Computed values

triiron aluminide in #221, at p = 12 GPa by MEAM (force field) -> volume 11.5 Å^3/atom
hafnium tungsten oxide (HfWO5) in #107 by vdW-DF-cx -> volume 19.2 Å^3/atom
In5NP2As2 in R3m by CHGNet 0.3.0 (machine-learned potential) -> volume 25.1 Å^3/atom
tungsten molybdenum nitride (W4MoN5) in #187 by MACE-MPA-0 (machine-learned potential) -> volume 9.9 Å^3/atom
NbMo3C2N2 in P3m1 by GGA-PBEsol -> volume 10.3 Å^3/atom
intermetallic AuHgSn8 in #21, -1.6% uniaxial deformation along [100] by GGA-PBE -> volume 27.2 Å^3/atom
tin ruthenium arsenide (SnRuAs2) in #160, at p = 0.5 GPa by GGA-PBE -> volume 24.6 Å^3/atom
α-elemental bismuth by PBE+D3 -> volume 35.9 Å^3/atom; vs observed: volume 35.39 Å³/atom (diffraction)